Crystal	Symmetry	System	Functional	Result	experiment
TlRbLi2TeSe	Pm	4 + 4 superlattice	DFT (PBEsol)	hole mass (harmonic mean over directions) 0.590 m_e	-
VCoGe2	P4/nmm	-	HISS	volume 13.1 Å³ per atom	-
AsCuMgPY	#156	m/n superlattice, m = 1, n = 1	vdW-DF2	mean electron effective mass 0.62 electron masses	-
TeTi3	#63	-	DFT (PBEsol)	formation energy -0.37 eV per atom	-
TaNbPd2	Pccm	2 + 2 superlattice	r2SCAN meta-GGA	volume 16.5 Å³ per atom	-
RuTa2V	#123	-	PET-OMat-S (machine-learned potential)	bulk modulus 222 GPa	-
rock salt InSb	-	-	DFT (PBEsol)	volume 27.5 Å³ per atom	InSb (F-43m): volume 34.12 Å³/atom (diffraction)
AgCo8Fe	#13	m/n superlattice, m = 2, n = 2	HSE06 hybrid DFT	calculated band gap 0.00 eV	-
CrRu2Ga2	I4/mmm	-	MACE-MPA-0 (machine-learned potential)	shear modulus (Hill average) 80.74 GPa; Young's modulus (Hill average) 211.6 GPa; elastic constant C11 257.5 GPa; elastic constant C12 172.8 GPa; elastic constant C13 136.8 GPa; elastic constant C33 266.2 GPa	-
CuRhZr2	#65	m/n superlattice, m = 1, n = 1	DFT (PBEsol)	density 8.512 g/cm³; mean distance to the nearest neighbour 2.800 Å; lattice constant a 6.554 Å; lattice constant b 6.557 Å; lattice constant c 6.335 Å; mean distance from Rh to its 13 nearest neighbours 2.972 Å	-
C3Nb2W2	#12	-	r2SCAN meta-GGA	mean distance from Nb to its 5 nearest neighbours 2.218 Å	-
O4SiTi	#141	-	r2SCAN meta-GGA	volume 9.7 Å³ per atom	-